Task: estimate the r2SCAN+rVV10 result for monoclinic NiAuTe (Cm, no. 8).
Answer: ΔHf -0.09 eV per atom

Q: What does HSE06 give for tetragonal silicon(IV) selenide (I-42d, no. 122)?
A: The ΔHf is -0.52 eV per atom.
In experiments on SiSe2 (Ibam), the formation enthalpy is -180 kJ/mol (298 K, thermochemical tables).

Q: What does r2SCAN+U+rVV10 give for orthorhombic MnFe6In4AlO18 (Pnnm, no. 58)?
A: The ΔHf is -1.90 eV per atom.

Q: What does r2SCAN give for cubic Mn14CoGe (Pm-3m, no. 221)?
A: The ΔHf is -0.03 eV per atom.

Q: What does r2SCAN give for MoGa2B (Pmmm)?
A: The ΔHf is -0.11 eV per atom.

Q: What does r2SCAN+rVV10 give for orthorhombic Ni3RuSb3 (Cmcm, no. 63)?
A: The ΔHf is -0.12 eV per atom.

Task: estimate the r2SCAN+U result for rhombohedral AgCo2O4 (R-3m, no. 166).
Answer: ΔHf -0.86 eV per atom

Q: What does r2SCAN+rVV10 give for orthorhombic CrNCl (Pmmn, no. 59)?
A: The ΔHf is -0.88 eV per atom.

Q: What does r2SCAN+rVV10 give for Y4AuTe3 (Cmmm)?
A: The ΔHf is -1.41 eV per atom.

Task: estimate the r2SCAN result for tetragonal Fe5GaAl4 (P4/mmm, no. 123).
Answer: ΔHf -0.22 eV per atom

Q: What does r2SCAN+rVV10 give for monoclinic Hf3O5(O2) (P2_1/c, no. 14)?
A: The ΔHf is -3.34 eV per atom.

Q: What does r2SCAN give for monoclinic Nd4Al2O9?
A: The ΔHf is -3.57 eV per atom.